Calculated properties

* CdZn3Te4 (I-42m), carriers: electrons: a model fitted to full electron-phonon transport (PBEsol, on bands fitted to HSE06's, with spin-orbit coupling) maximum n-type power factor (direction-averaged, from a model fitted to full matrix elements) 8.7 μW/(cm K²)
* ordered K₀.₅Li₀.₅C₆ (P6/mmm): r2SCAN atomic volume 10.2 Å³ per atom
* B₂NbTa₂ (P4/mbm): r2SCAN atomic volume 12.6 Å³ per atom
* Pd₅SiSn (P4/mmm), (112) face: r2SCAN specific surface energy 1.46 J m-2
* CaO₄Pd₃ (Pm-3n), (110) face: r2SCAN vacuum work function 4.29 eV
* tantalum phosphide (TaP) (P-6m2): r2SCAN atomic volume 15.8 Å³ per atom
* AsSbSrZn (I4/mmm): r²SCAN+rVV10 magnetic moment 0.00 μB/atom
* AgGa₂LiTe₄ (I-42m), temperature: 300: r²SCAN+rVV10 κ_L along the highest-κ direction at room temperature (r2SCAN, BTE) 3.34 W m⁻¹ K⁻¹, isotropic average of the lattice thermal conductivity tensor at room temperature without isotopic disorder (phonon Boltzmann equation, r2SCAN meta-GGA) 2.83 W m⁻¹ K⁻¹, 4ph scattering rate Γ_4ph normalised by the total rate for heat-carrying modes at room temperature (BTE with r2SCAN force constants) 21.9 %, cutoff MFP giving half of the total lattice thermal conductivity at room temperature by the BTE with the r2SCAN meta-GGA 38.6 nm, κ_L along a at room temperature (BTE, r2SCAN) 3.34 W m⁻¹ K⁻¹, κ_lat,b (300 K, BTE, r2SCAN) 3.34 W m⁻¹ K⁻¹
* AlGe (P-1): r2SCAN magnetic moment 0.00 μB/atom
* boron phosphide (BP) (P6₃mc): HSE06 enthalpy of formation -0.49 eV/atom; vs measured: BP (F-43m): formation enthalpy = -115 kJ/mol (give or take 0.024, from β-rhombohedral boron and white phosphorus, at 298 K, by fluorine combustion calorimetry)
* Hg₃Ho (P6₃/mmc): r2SCAN (remark: 4f moments left out) magnetic moment 0.00 μB/atom
* rock salt dysprosium arsenide, (100) face: PBEsol specific surface energy 0.80 J m-2
* Ta13Nb2 (P42/mnm): PBEsol crystallographic density D_x 15.54 g/cm³, ΔE vs. competing phases 25 meV per atom, electronic density of states at the Fermi level N(E_F) 0.89 per eV per atom
* As₂I₂SnZn₂ (P-4m2), (001) face: r²SCAN+rVV10 specific surface energy 0.11 J m-2
* barium iodate (Ba(IO₃)₂) (C2): DD-r²SCANH with spin-orbit coupling smallest vertical gap relative to the band gap E_g, both from DD-r2SCANH 0.19 eV
* TiSn3Ge4O16 (P2): MPB, on r²SCAN with the gap of HSE06 minimum wavelength for anomalous GVD in a waveguide 619 nm
* AsNbP₃Si₂ (R3m), (0001) face: r²SCAN+rVV10 specific surface energy 0.16 J m-2
* cobalt antimony sulfide (CoSbS) (Pbca): HSE06 computed direct band gap 1.34 eV; vs measured: band gap = 0.62 eV (single crystal, 10 K, absorption edge in optical conductivity)
* BeGeP₂ (I-42d), temperature: 300, grain: 20: Boltzmann equation in r²SCAN+rVV10 r2SCAN BTE lattice thermal conductivity at room temperature, averaged over x, y and z 66.94 W m⁻¹ K⁻¹, smallest eigenvalue of the κ_L tensor at room temperature (r2SCAN-BTE) 65.87 W m⁻¹ K⁻¹, lattice thermal conductivity anisotropy ratio κ_max/κ_min at room temperature (BTE, r2SCAN) 1.05, mean relative spectral width of the phonon modes at room temperature from Boltzmann transport theory at the r²SCAN level 0.21 %, off-diagonal fraction κ_OD/κ_L at room temperature (BTE, r2SCAN) 0.36 %, average κ_lat (r2SCAN+vdW, 300 K, grain size 20 nm) 6.83 W m⁻¹ K⁻¹
* AgKTe₂Zn (Pnma): r²SCAN+rVV10 shear modulus of elasticity 17 GPa, modulus of elasticity in tension 44 GPa
* BMoO₃ (Cmcm): Boltzmann equation in r²SCAN+U relative contribution of phonon coherences to the lattice thermal conductivity at room temperature (BTE, r2SCAN+U) 0.48 %, mean relative phonon linewidth at room temperature (BTE, r2SCAN+U) 0.65 %
* Cu2AlO4 (P2/m): r²SCAN+U enthalpy of formation -1.53 eV/atom
* Ba₄Hf₃O₁₂Ta (Im-3m): r2SCAN bulk modulus B 176 GPa
* Al₂Os (I4/mmm), temperature: 300: r2SCAN lattice thermal conductivity along [001] at room temperature obtained by solving the BTE with r2SCAN force constants 22.80 W m⁻¹ K⁻¹
* O₅PtY₂ (C2/m): PBEsol crystallographic density D_x 7.00 g/cm³, ΔE vs. competing phases 78 meV per atom
* Ca₃GeS₈SnSr₃ (R3m): r²SCAN+rVV10 atomic volume 24.8 Å³ per atom
* GeO₈Zr₃ (I-42m): r2SCAN hydrostatic piezoelectric coefficient d_h 0.0 pC/N, largest shear piezoelectric strain constant 79.5 pC/N, maximum thickness-shear electromechanical coupling coefficient k² 43.0 %
* CaLiO₆SbSi (P4₂/n): r2SCAN atomic volume 9.8 Å³ per atom
* InNb₃S₆ (P-62m): r2SCAN enthalpy of formation -1.19 eV/atom
* H₂O₂ScY (P-4m2): an optimally tuned hybrid (PBE-based, with a spin-orbit correction) computed difference between the minimum direct gap and the fundamental gap with the optimally tuned hybrid functional 0.63 eV
* LiAlSi (F-43m): Meep, on r²SCAN with the gap of HSE06 365 nm extinction ratio as a wire-grid polarizer 50.5 dB, transmittance of the wire-grid polariser at a wavelength of 365 nm 54 %
* Au₃Ba₃Mg (C2/m): r2SCAN crystallographic density D_x 7.58 g/cm³, ΔE vs. competing phases 18 meV per atom, cohesive energy per atom 3.27 eV/atom, electronic density of states at the Fermi level N(E_F) 0.66 per eV per atom